Within r2SCAN+D3(BJ)-ATM+SOC, the Cu-In compound CuIn₂ (#225) is found to have a density of states within about 0.4 eV of the Fermi level of 0.312 states/eV per atom.
The (100) face of barium chromium sulfide (BaCrS₂) (#129) (11.4 Å film) was studied in r2SCAN+rVV10, where its surface energy equals 0.78 J/m².
Mg-site Hf in double perovskite La₂MgGeO₆ (1 in 4) was studied in HSE (remark: doubtful: the moment doesn't fit the electron count, so bands are partly filled on this k-mesh), where its computed widest gap near the Fermi level equals 4.600 eV, its computed gap between filled and empty levels equals 0.000 eV, its net spin moment of the cell equals 1.5 μB and its largest spin moment on one atom equals 0.645 μB.
Within GGA-PBEsol, the (001) surface of PtAg8 (I4/mmm) (6.0 Å film) is found to have a surface energy of 1.25 J/m².
Within r²SCAN, the (101̄0) face of Hf-Mn-Fe compound Hf₂Mn₃Fe (#194) (4.2 Å film) is found to have a density of states within about 0.2 eV of the Fermi level of 0.987 states/eV per atom, a spin polarisation near the Fermi level of -21.45 % and a largest spin moment on one atom of 3.948 μB.
The (100) face of MgRb₂ClBr₃ (#71) (12.5 Å film) was studied in GGA-PBEsol, where its ionization potential equals 5.63 eV.
The (001) face of rubidium zinc iodide (RbZnI₃) (#12) (17.5 Å film) was studied in EV93, where its electron affinity equals 2.00 eV.
A neutral Te vacancy in In5Bi2Te (Fmm2) (32-atom cell, from the pure elements) was studied in HSE (remark: doubtful: it includes the strain energy of another functional's geometry), where its formation energy equals 1.59 eV.
Within PBEsol+DMFT, Zn-site Mn (site 3 of 4) in cadmium zinc oxide (Cd₃Zn₄O₇) (#8) (1 in 12) is found to have a largest lasting moment of a d shell in the paramagnet of 4.810 μB and a largest instantaneous moment of a d shell of 4.829 μB.
The (100) face of magnesium cadmium telluride (Mg₂Cd₃Te₅) (#5) (20.4 Å film) was studied in HSE03, where its electron affinity equals 4.12 eV.
La7RuPt4 (Cm) was studied in r2SCAN+D3(BJ), where its density of states within about 0.4 eV of the Fermi level equals 0.718 states/eV per atom.
The (100) face of Al₂InNP₂ (#119) (3.7 Å film) was studied in TASK, where its electron affinity equals 2.60 eV.
Within optPBE-vdW, barium palladium phosphide (BaPdP) (#187) is found to have a density of states within about 0.2 eV of the Fermi level of 0.550 states/eV per atom and a mean Fermi velocity of 4.822 10⁵ m/s.
Within GGA-PBEsol, Se-site Bi in Al₂Se₂Te (#109) (1 in 16) is found to have a computed widest gap near the Fermi level of 1.493 eV and a computed gap between filled and empty levels of 0.187 eV.
The (010) surface of V3C (Pnma) (16.4 Å film) was studied in r2SCAN+rVV10, where its surface energy equals 3.56 J/m².
Within HSE, the (001) face of Mg-Ag-Bi compound MgAgBi (#129) (6.9 Å film) (remark: doubtful: it includes the strain energy of another functional's geometry) is found to have a surface energy of 0.31 J/m².
The (101) face of Zr-V-Ru compound Zr₅VRu₄ (#123) (12.7 Å film) was studied in r²SCAN, where its net magnetic moment equals 0.18 μB per atom.
cesium copper gold chloride (Cs₂CuAuCl₆) (#139) was studied in r²SCAN, where its formation energy equals -1.34 eV per atom.
Neutral Mo on the W site in W-Mo-Ru compound WMo₂Ru₅ (#42) (32-atom cell) was studied in GGA-PBEsol, where its density of states within about 0.4 eV of the Fermi level equals 0.862 states/eV per atom.
Within MACE-MPA-0+D3(BJ) (machine-learned potential), a neutral O vacancy (site 4 of 5) in ScBaNaSi₂O₇ (#11) (24-atom cell, from the pure elements) is found to have a formation energy of 6.43 eV.
The (001) surface of Ba3CaMg (Cmcm) (12.5 Å film) was studied in HSE, where its computed band gap equals 0.00 eV.
Cs2KRbIn4O4 (P1) was studied in r²SCAN, where its volume equals 26.4 Å³ per atom.
The (11-20) surface of KTlO2 (R-3m) (8.6 Å film) was studied in HSE, where its mean distance to the nearest neighbour equals 2.247 Å, its distance between the film's outermost nuclei equals 7.565 Å and its shortest distance between two atoms equals 2.023 Å.
Within rev-vdW-DF2, a neutral Li vacancy in LiSnS2 (R-3m) (28-atom cell, from the pure elements) (remark: doubtful: it includes the strain energy of another functional's geometry) is found to have a formation energy of 2.26 eV.
Within optB88-vdW, Rb-site Ba in rubidium gold carbide (RbAuC₂) (#123) (1 in 8) (remark: doubtful: it includes the strain energy of another functional's geometry) is found to have a substitution energy of -0.79 eV.
Within MACE-MPA-0 (machine-learned potential), Ni2Si (P-62m) is found to have a volume of 11.0 Å³ per atom. In experiments on Ni2Si (P63/mmc), the volume is 10.51 Å³/atom (diffraction).
A neutral Mg vacancy (14-fold site) in Mg-Sc-Al compound Mg₃Sc₄Al (#123) (32-atom cell, from the pure elements) was studied in PET-OMat-S (machine-learned potential), where its formation energy equals 1.56 eV.
Si substituting for P in In4N2PAs (P-42m) (1 in 4) was studied in HSE (remark: doubtful), where its net spin moment of the cell equals 0.250 μB and its largest spin moment on one atom equals 0.034 μB.
Within r2SCAN+rVV10, Au3Ag4 (C2/m) is found to have a computed band gap of 0.00 eV.
Within r2SCAN+SOC, Zr substituting for Sc (site 1 of 3) in MgSc3Pt2 (Pmc21) (1 in 12) is found to have a substitution energy of 0.36 eV.
Within GGA-PBEsol, Ag-site Cd in Ag-Cu-Al compound AgCu₄Al₃ (#51) (1 in 4) is found to have a density of states within about 0.4 eV of the Fermi level of 0.236 states/eV per atom.
Within r²SCAN, Hg substituting for B in RbZn2BO3Cl2 (R32) (1 in 4) is found to have a mean distance from the doped site to its 3 nearest neighbours of 2.067 Å and a change in volume per atom of -2.013 %.